C10H16Cl6 in C2/c by r2SCAN+rVV10 => theoretical smallest direct gap 5.93 eV
perovskite barium zirconium trisulfide in #62 by GW (G0W0@r2SCAN) => theoretical smallest direct gap 2.07 eV, Z_VBM 0.75, QP weight at the CBM 0.76, theoretical band gap including spin-orbit coupling 2.02 eV, theoretical smallest direct gap including spin–orbit coupling (SOC) 2.02 eV; vs measured: band gap = 1.81 eV (distorted perovskite, ceramic, 300 K, photoluminescence), band gap = 1.78 eV (powder, diffuse reflectance)
Li3 Mg2 Nb1 O6 in #70 by r²SCAN => theoretical smallest direct gap 4.19 eV
Cl7 Na3 Te1 in #8 by r2SCAN+rVV10 => theoretical smallest direct gap 3.20 eV, theoretical band gap including spin-orbit coupling 2.84 eV